Calculated properties

When Lu3Ag2Al (space group P-3m1) (on the lattice of Y3Ag2Al) is calculated with GAM, the density of states within about 0.2 eV of the Fermi level is 0.764 states/eV per atom. When Ti₄AlO₂S (space group P6̄m2) is calculated with WC, the density of states within about 0.2 eV of the Fermi level is 0.661 states/eV per atom. We ran rVV10 on C₂I₄S₂ (space group P2₁/c) and found that its mean distance from the I site to its first shell of neighbours is 2.259 Å. We ran DFT (LDA) on CdB2GeO6 (space group R-3) (remark: without LO-TO splitting) and found that its highest zone-center phonon is 1256 cm⁻¹. When MgTi₂Pd₃ (space group P4/mmm) (constrained to the MgSc₂Pd₃ lattice) is calculated with DFT (r2SCAN), the magnetic moment is 0.27 μB per atom. When SrMn₂Bi₂ (space group I4/mmm) (under 0.5 GPa) is calculated with hybrid DFT (HSE06), the volume is 28.9 Å³ per atom. We ran PET-OMat-S (machine-learned potential) on Ir₂Si (space group P6̄2m) and found that its formation energy is -0.34 eV per atom. When Ta4CuGa (space group I422) is calculated with r2SCAN-L, the density of states within about 0.2 eV of the Fermi level is 0.636 states/eV per atom. We ran DFT (PBEsol) on CsCl-type VFe and found that its density is 7.756 g/cm³, its mean distance to the nearest neighbour is 2.458 Å, its lattice constant a is 2.838 Å and its mean distance from the Fe site to its 8 nearest neighbours is 2.458 Å. As measured, it has a = 2.91 Å (diffraction). When PtAu₂Cu₄ (space group I4/mmm) is calculated with vdW-DF-cx, the formation energy is 0.10 eV per atom. We ran r2SCAN+rVV10 on AlNiCu₄ (space group P4/mmm) and found that its calculated band gap is 0.00 eV. We ran DFT (LDA) on InGa₃AsBi₃ (space group Amm2) and found that its calculated band gap is 0.00 eV. We ran hybrid DFT (HSE06) on ordered Sn₁.₅Ge₁.₅C₂ (space group R3m) and found that its density of states within about 0.2 eV of the Fermi level is 0.226 states/eV per atom. We ran hybrid DFT (HSE06) on BeZn₃STe₃ (space group R3m) and found that its calculated band gap is 2.14 eV. When Zr₃S₄Te₂ (space group P3m1) (under biaxial strain of -1% in the (0001) plane) is calculated with r2SCAN+D3(BJ), the volume is 25.0 Å³ per atom. When CdZn₇Se₂Te₆ (space group Pmm2) (under biaxial strain of +1.6% in the (010) plane) is calculated with hybrid DFT (HSE06), the calculated smallest direct gap is 1.756 eV. When VCu₃ (space group Fm3̄m) is calculated with hybrid DFT (HSE06), the density of states within about 0.2 eV of the Fermi level is 0.372 states/eV per atom and the mean Fermi velocity is 3.997 10⁵ m/s. We ran DFT (r2SCAN) on Ta₂Nb₂CN (space group P3m1) (under biaxial strain of +2% in the (112̄0) plane) and found that its density of states within about 0.2 eV of the Fermi level is 0.391 states/eV per atom, its energy relative to the unstrained cell is 16.71 meV/atom and its mean in-plane stress, positive in tension is 9.491 GPa. We ran RPA@r2SCAN on PtRhAl2 (space group Fm-3m) and found that its formation energy is -1.00 eV per atom. When tetrapalladium sulfide (space group P4̄2₁c) (under uniaxial strain of +3.6% in the [100] direction) is calculated with hybrid DFT (HSE06), the calculated band gap is 0.00 eV. When InGa₂N₂As (space group Imm2) (under biaxial strain of +1.5% in the (001) plane) is calculated with DFT (r2SCAN) (remark: without LO-TO splitting), the highest zone-center phonon is 527 cm⁻¹. We ran hybrid DFT (HSE06) on Sr2SnO4 (space group P21/m) and found that its formation energy is -2.25 eV per atom. When YIn₂Te₂S₂ (space group Cm) is calculated with DFT (PBEsol), the volume is 27.4 Å³ per atom. When ScRu3B2 (space group P6/mmm) is calculated with DFT (PBEsol), the calculated band gap is 0.00 eV.